## hexagonal NaCaLuH₆ in P-6, #174, biaxial ε∥ = +0.8%, (11-20) plane
PBEsol+D3(BJ) results
calculated min. direct gap: 3.449 eV

## triclinic C₂₂H₂₄S₂ in P-1, #2, 1 GPa
HSE06+D3 results
calculated min. direct gap: 3.445 eV

## rhombohedral CAl₄Cl₆O in R3m, #160, 1 GPa
DD-r2SCANH results
calculated min. direct gap: 4.497 eV

## monoclinic ordered GaTe₀.₂₅S₀.₇₅ in Pm, #6, [100], [010] shear strain component = +2.25%
HSE06+D3 results
calculated min. direct gap: 2.009 eV
directionally averaged hole effective mass (harmonic mean): 0.486 mₑ
ΔE vs. the undeformed cell: 1.402 meV atom⁻¹
tangential stress: 0.811 GPa

## cubic zinc peroxide, +3% [111] uniaxial strain
DFT-LDA results
calculated min. direct gap: 2.290 eV

## C12H7NO3 in P-1, at 2 GPa
HISS results
calculated min. direct gap: 3.121 eV

## orthorhombic Li₂UO₄ (lithium uranate) in Cmmm, #65
GGA-PBEsol results
calculated min. direct gap: 1.954 eV

## cubic Li₆PSe₅Cl in F-43m, #216
r2SCAN meta-GGA results
calculated min. direct gap: 1.491 eV

## monoclinic GaAl₂P₃ in Cc, #9, +1% [100] uniaxial strain
r2SCAN meta-GGA results
calculated min. direct gap: 2.273 eV

## rhombohedral lanthanum aluminum oxide in R-3c, #167, [1-100], [11-20] shear strain component = +1.2%
HSE06 hybrid DFT results
calculated min. direct gap: 5.282 eV
ΔE vs. the undeformed cell: 0.408 meV atom⁻¹
tangential stress: 1.151 GPa
observed: unstrained LaAlO3 (R-3c): band gap 5.6 eV (single crystal, optical measurement)

## CoAsO4 in Pnc2
evGW0@PBEsol results
calculated min. direct gap: 2.247 eV

## orthorhombic ordered Cd₀.₅Hg₀.₅S in Pna2₁, #33, biaxial ε∥ = -1.5%, (001) plane
HSE06 hybrid DFT results
calculated min. direct gap: 1.271 eV
directionally averaged hole effective mass (harmonic mean): 0.315 mₑ
ΔE vs. the undeformed cell: 3.590 meV atom⁻¹
mean in-plane normal stress in the tension-positive convention: -1.494 GPa

## tetragonal HgF (mercury(I) fluoride) in I4/mmm, #139
HSE06+D3 results
calculated min. direct gap: 3.670 eV
directionally averaged hole effective mass (harmonic mean): 2.726 mₑ

## MgAg2SiTe4 in I-42m, -0.5% uniaxial strain along [110]
N12 results
calculated min. direct gap: 0.683 eV

## Zn4Cd6SeSTe8 in P1
HSE06 hybrid DFT results
calculated min. direct gap: 1.643 eV

## trigonal CaSn₂Te₃ in P-3m1, #164
HSE06 hybrid DFT results
calculated min. direct gap: 0.951 eV
directionally averaged hole effective mass (harmonic mean): 0.147 mₑ